DFT-HSE06 gives ordered MnS0.5Te0.5 (I-42d, no. 122) (remark: not the ground state) a calculated band gap of 1.68 eV. SOGGA11 gives Y2S2Se (C2/m, no. 12) a formation energy of -2.05 eV/atom. r2SCAN+rVV10 gives PtNi7 (P-6m2) (+1.2% biaxial strain in the (0001) plane) a magnetic moment of 0.72 μB/atom. MACE-MPA-0 (machine-learned potential) predicts that titanite-type CaGe2O5 (C2/c, no. 15) (4 GPa) has a volume of 11.5 Å³/atom. Experimentally, CaGe2O5 (P1) at ambient pressure has a volume of 11.28 Å³/atom (diffraction). DFT-r2SCAN predicts that CuNbO3 (P21/c, no. 14) ((001) biaxial strain, ε_∥ = +2%, ε_⊥ = 0) has a mean distance to the nearest neighbour of 1.930 Å, a shortest distance from O to its first shell of neighbours of 1.907 Å and a longest distance from O to its first shell of neighbours of 2.179 Å. PBE0 gives orthorhombic inverse perovskite Ca3SiO (Pnma, no. 62) a calculated band gap of 1.23 eV. In experiments on Ca3SiO (Pnma), the band gap is 0.87 eV (powder, diffuse reflectance). r2SCAN+D3(BJ) gives Sn2TeO6 (P-31m) a density of 6.118 g/cm³, a mean distance to the nearest neighbour of 2.112 Å, a lattice constant a of 5.681 Å, a lattice constant c of 4.477 Å and a mean distance from the O site to its 3 nearest neighbours of 2.132 Å. DFT-r2SCAN gives C14H10Br2 (P21/c) an electron effective mass of 2.73 m_e. r2SCAN+D3(BJ) gives Mg4S2I3Br (Cm) (on the lattice of Mg4Se2I3Br) a calculated smallest direct gap of 3.183 eV. N12 predicts that Nb2Fe3Co (P63/mmc, no. 194) has a density of states within about 0.4 eV of the Fermi level of 1.372 states/eV per atom, a spin polarisation near the Fermi level of 5.62 % and a largest spin moment on one atom of 0.935 μB. DFT-HSE06 predicts that MgIrSn2 (Cmcm, no. 63) has a calculated band gap of 0.00 eV. DFT-PBEsol predicts that Dy2SbO2 (I4/mmm, no. 139) has a density of states within about 0.2 eV of the Fermi level of 2.865 states/eV per atom, a spin polarisation near the Fermi level of -95.38 % and a largest spin moment on one atom of 4.762 μB.